With r2SCAN, we obtain for Zn_{Ag} (4-fold site) in Ag6SiSO8 (I4_1/amd) (1 in 12) a lattice constant a of 6.787 Å, a lattice constant c of 18.88 Å, a mean distance from the doped site to its 4 nearest neighbours of 2.102 Å and a change in volume per atom of 0.191 %.

With r2SCAN, we obtain for scandium monoarsenide (P6_3/mmc) a lattice constant a of 3.866 Å and a lattice constant c of 12.93 Å.

Calculations on a (010) surface slab of Ca2Pt2Cd (about 9 Å thick) with PBEsol yield a lattice constant a of 4.433 Å, a lattice constant b of 8.456 Å, a mean distance to the nearest neighbour of 2.742 Å and a height between the outermost atoms of 7.892 Å.

Calculations on Ta2SnSe4 (Cm) with r2SCAN yield a lattice constant a of 6.978 Å, a lattice constant b of 16.00 Å and a lattice constant c of 3.454 Å.

Calculations on As_{P} (3-fold site) in Mg2LaZnP3 (P6_3/mmc) (1 in 18) with HSE06 yield a lattice constant a of 4.144 Å, a lattice constant c of 21.48 Å, a mean distance from the doped site to its 3 nearest neighbours of 2.672 Å and a change in volume per atom of 0.423 %.

Calculations on Hf_{Cu} in cubic tricopper nitride (1 in 24) with r2SCAN yield a lattice constant a of 3.778 Å, a mean distance from the doped site to its 2 nearest neighbours of 2.062 Å and a change in volume per atom of -1.190 %.

With r2SCAN, we obtain for Y6AlTe2 (P-62m) a lattice constant a of 8.297 Å, a lattice constant c of 4.267 Å, a density of 5.324 g/cm³, a mean distance to the nearest neighbour of 3.121 Å and a shortest distance between two atoms of 2.940 Å.

With PBEsol, we obtain for InAl4As2Sb3 (Cm) a lattice constant a of 14.08 Å, a lattice constant b of 4.271 Å and a lattice constant c of 10.45 Å.

Calculations on Ca5Sb3 (P6_3/mcm) with r2SCAN yield a lattice constant a of 9.056 Å and a lattice constant c of 6.985 Å. Experimentally, it has a = 9.031, c = 7.025 Å (diffraction structure determination).

Calculations on Ba_{K} in K2CuNiF6 (I4/mmm) (1 in 6) with PBEsol yield a lattice constant a of 5.684 Å, a lattice constant c of 8.123 Å, a mean distance from the doped site to its 12 nearest neighbours of 2.802 Å and a change in volume per atom of 3.247 %.

With r2SCAN, we obtain for Sr3CaZn2 (P4mm) a lattice constant a of 3.890 Å, a lattice constant c of 14.09 Å, a density of 3.377 g/cm³, a mean distance to the nearest neighbour of 3.302 Å and a shortest distance between two atoms of 3.206 Å.

With HSE06, we obtain for Cd4Sn5GeO16 (P-1) a lattice constant a of 6.292 Å, a lattice constant b of 6.367 Å and a lattice constant c of 9.367 Å.

Calculations on Sn_{Ga} (site 4 of 4) in In2Ga4P5Sb (Cm) (1 in 12) with r2SCAN yield a lattice constant a of 13.37 Å, a lattice constant b of 4.084 Å, a lattice constant c of 11.51 Å, a mean distance from the doped site to its 4 nearest neighbours of 2.579 Å and a change in volume per atom of 1.953 %.

Calculations on Ta substituting for Mo in MgMoF6 (R-3) (1 in 4) with PBEsol yield a lattice constant a of 5.531 Å, a lattice constant c of 13.62 Å, a mean distance from the doped site to its 6 nearest neighbours of 1.905 Å and a change in volume per atom of -0.755 %.

With HSE06, we obtain for 4H-carborundum (P6_3mc) a lattice constant a of 3.073 Å, a lattice constant c of 10.06 Å, a density of 3.239 g/cm³, a mean distance to the nearest neighbour of 1.881 Å and a mean distance from Si to its 4 nearest neighbours of 1.883 Å. Experimentally, it has a = 3.079, c = 10.073 Å (4H) and a density of 3.21 g/cm³ (4H).

With r2SCAN, we obtain for TiZnGa (P-6m2) a lattice constant a of 4.199 Å, a lattice constant c of 2.959 Å, a density of 6.726 g/cm³, a mean distance to the nearest neighbour of 2.563 Å and a shortest distance between two atoms of 2.424 Å.

With PBEsol, we obtain for Ti5Co4Al (P4/mmm) a lattice constant a of 2.868 Å, a lattice constant c of 16.24 Å, a density of 6.245 g/cm³, a mean distance to the nearest neighbour of 2.560 Å and a shortest distance between two atoms of 2.488 Å.

With rVV10, we obtain for Ge_{S} in 2H-niobium(IV) sulfide (1 in 16) a lattice constant a of 3.365 Å, a lattice constant c of 12.33 Å, a mean distance from the doped site to its 3 nearest neighbours of 2.620 Å and a change in volume per atom of 0.755 %.

With r2SCAN, we obtain for Ga_{Au} (8-fold site) in Sr3Au9Ag2 (C2/m) (1 in 18) a lattice constant a of 14.63 Å, a lattice constant b of 9.665 Å, a lattice constant c of 4.647 Å, a mean distance from the doped site to its 8 nearest neighbours of 2.762 Å and a change in volume per atom of -0.534 %.

Calculations on BaAg2BSe4 (I-42m) with r2SCAN yield a lattice constant a of 6.870 Å and a lattice constant c of 7.993 Å.

Calculations on Al substituting for Ga in Nb2GaC MAX phase (P63/mmc) (1 in 8) with r2SCAN yield a lattice constant a of 3.131 Å, a lattice constant c of 13.62 Å, a mean distance from the doped site to its 12 nearest neighbours of 2.986 Å and a change in volume per atom of 0.051 %.

With r2SCAN, we obtain for Fe_{Pd} in 1T-palladium ditelluride (1 in 9) a lattice constant a of 4.041 Å, a lattice constant c of 5.233 Å, a mean distance from the doped site to its 6 nearest neighbours of 2.553 Å and a change in volume per atom of -1.194 %.

Calculations on Pb substituting for Ag in Cs3KAg2Sb2 (Pm) (1 in 8) with r2SCAN yield a lattice constant a of 6.802 Å, a lattice constant b of 6.595 Å, a lattice constant c of 7.643 Å, a mean distance from the doped site to its 2 nearest neighbours of 2.997 Å and a change in volume per atom of 1.379 %.

Calculations on Mn substituting for Fe in V2MoFe (Fm-3m) (1 in 8) with r2SCAN yield a lattice constant a of 5.905 Å, a mean distance from the doped site to its 8 nearest neighbours of 2.549 Å and a change in volume per atom of 0.105 %.